Simulation summary

With r2SCAN, we obtain for RbBiSb (C2/m) a density of 5.31 g/cm^3 and a cohesive energy Ec of 2.23 eV per atom.

Calculations on SrSc3Te6 (C2/m) (spin-orbit: if heavy) with the Boltzmann equation for a metal (on r²SCAN's electron-phonon coupling, with PBEsol's spin-orbit correction) yield an intrinsic (phonon-limited) resistivity ρe-ph at T = 300 K (r²SCAN plus SOC correction, if any) of 55.11 μΩ cm, a ρph(300 K) along the best-conducting direction (r2SCAN, SOC-corrected where applicable) of 37.12 μΩ cm, a resistivity anisotropy ρ_max/ρ_min (r2SCAN, with any spin-orbit correction) of 21.00, an electron λ_mfp (300 K, r2SCAN, any SOC correction applied) of 11.8 nm, a Drude relaxation time at 300 K (r2SCAN, with any spin-orbit correction) of 21.4 fs and an electrical resistivity of a square nanowire 8 nm wide at 300 K (r2SCAN, with any SOC correction) of 68.1 μΩ cm.

Calculations on La₂YSi₆N₁₁ (P4bm) with r2SCAN yield a net spin moment of 0.0 μB/atom.

With r2SCAN, we obtain for Nb₃Mo₂ReAl₂ (C2) a density of 9.21 g/cm^3, an energy above the convex hull of competing phases of 21 meV/atom, a cohesive energy Ec of 5.97 eV per atom and a DOS(EF) of 0.68 per eV per atom.

Calculations on the (131) facet of Sc₅O₆ (C2/m) with r2SCAN yield a WF of 2.2 eV.

Calculations on the (11-20) surface of SrAg4Au (P-6m2) with PBEsol yield a WF of 3.9 eV.

Calculations on the (001) surface of Pd4ZnAl3 (P4/mmm) with r2SCAN yield a WF of 4.0 eV.

With r2SCAN, we obtain for the (011) facet of Ag₃Cu₃P₂S₈ (P1) a surface energy γ of 0.2 J/m².

With r2SCAN, we obtain for Ba2WO5 (Cmc21) a G of 23 GPa and an elastic modulus of 61 GPa.

With r2SCAN, we obtain for LaCrO3 (Pnma) (temperature: 300) (remark: without scattering by spins) a maximum directional lattice thermal conductivity at 300 K from the Boltzmann transport equation with r2SCAN of 6.40 W/(m K), a mean κ_lat at 300 K with no phonon–isotope scattering (r2SCAN phonon BTE) of 5.85 W/(m K), a κph,a (300 K, r2SCAN BTE) of 6.28 W/(m K), a r2SCAN lattice thermal conductivity κL in the b direction at 300 K from the phonon Boltzmann equation of 4.80 W/(m K) and a lattice thermal conductivity along [001] at 300 K obtained by solving the BTE with r2SCAN force constants of 6.40 W/(m K). Experimentally, it has a thermal conductivity of 4 W/(m K) (perovskite).

Calculations on the (101) facet of ThPtSb₃ (Pbcm) with r2SCAN yield a surface energy γ of 0.7 J/m².

Calculations on the (0001) surface of W4B4Se11S (P-3m1) with r²SCAN+rVV10 yield an adsorption energy of H₂O calculated with this run's functional of -0.16 eV.

Calculations on TlSnO₃ (Pm-3m) with r²SCAN+rVV10 yield an intraband plasma frequency for a-axis polarisation of 3.60 eV, a plasma frequency for light polarized along b of 3.60 eV, a plasma frequency along the c axis of 3.60 eV and a largest principal plasma frequency of 3.60 eV.

Calculations on CuCdAuSiTe₄ (I-4) with HSE06+D3 yield a calculated min. direct gap of 1.08 eV and a density of 6.76 g/cm^3.

Calculations on HgCd₂ZnSb₄ (P2₁) (temperature: 600, bands: hse06, carriers: holes, doping: 19) with r²SCAN's bands fitted to HSE06's (with spin-orbit coupling) yield an Eg used (HSE06+SOC) of 0.26 eV.

Calculations on the (111) facet of Li₈CuAg₂AuSb₄ (I-42m) with r2SCAN (remark: may be polar) yield a surface energy γ of 0.5 J/m².

Calculations on Pd4Cu3H3 (I4mm) with r²SCAN+rVV10 yield a compression modulus of 180 GPa.

Calculations on CaNi₂F₆ (P-31m) with r²SCAN+U yield a G of 35 GPa and an elastic modulus of 92 GPa.

Calculations on TiRuSi₂Se₆ (R3) with HSE06 yield a calculated band gap Eg of 1.4 eV.

With r²SCAN+rVV10, we obtain for Rb₄Th₂(P₂Se₆)₃ (P-1) a net spin moment of 0.0 μB/atom.

With HSE06, we obtain for AlAsO₄ (aluminum orthoarsenate) (Cmmm) (temperature: 300) a lattice part of the thermal conductivity parallel to c at 300 K (Boltzmann transport theory, HSE06 hybrid DFT) of 70.18 W/(m K).

With r²SCAN+rVV10, we obtain for Pt₅Hf₄SnS₂₀ (C2/m) a formation enthalpy of -1.0 eV per atom.

With rev-vdW-DF2, we obtain for Tl₂O (dithallium oxide) (P6₃mc) a mean atomic volume of 24 Å^3/atom. In experiments on Tl2O (R-3m), the volume is 22.51 Å³/atom (diffraction).

Calculations on scheelite calcium wolframate with r²SCAN0 yield a formation enthalpy of -2.8 eV per atom. In the lab, it shows a formation enthalpy of -387 kcal/mol, or -2.8 eV/atom (298 K).

Calculations on the (10-12) facet of Sc₂NS (P6₃/mmc) with r2SCAN yield a surface energy γ of 1.5 J/m².

Calculations on LiCuO₂ (P2₁/c) with r²SCAN+U yield a G of 60 GPa and an elastic modulus of 147 GPa.

With r²SCAN+rVV10, we obtain for ZnGa3Ge2Te2 (C2) a formation enthalpy of -0.1 eV per atom.

Calculations on the (10-10) facet of Y₂InZrN₂ (P6₃/mmc) with PBEsol yield a surface energy γ of 1.3 J/m².

Calculations on TlGa3Al4I16 (P2) with r2SCAN yield a compression modulus of 6 GPa.

Calculations on the (0001) surface of Lu6TcO12 (R-3) with r2SCAN yield a surface energy γ of 0.9 J/m².

With Boltzmann equation in r²SCAN+rVV10, we obtain for Cs2NaInAs2 (Ibam) (temperature: 300) an average lattice thermal conductivity at 300 K (r2SCAN+rVV10) of 1.35 W/(m K), a lattice thermal conductivity along the least conductive direction at 300 K (BTE, r2SCAN) of 0.75 W/(m K), a max-to-min anisotropy ratio of the phonon thermal conductivity at 300 K from r²SCAN BTE calculations of 2.55, a mean relative phonon linewidth at 300 K (BTE, r2SCAN) of 1.93 % and a fractional contribution of intermode tunnelling to κph at T = 300 K from the phonon Boltzmann equation in r2SCAN of 5.56 %.

Calculations on AgBe₃AlO₅ (P-3m1) with r2SCAN yield a density of 4.75 g/cm^3, an energy above the convex hull of competing phases of 23 meV/atom and a cohesive energy Ec of 5.84 eV per atom.